Ca2BN2Br (R-3m): calculated and measured properties

Lattice constant c
- experiment: 25.814 Å
- calculated, r²SCAN: 25.88 Å

Lattice constant a
- experiment: 3.869 Å
- calculated, r²SCAN: 3.866 Å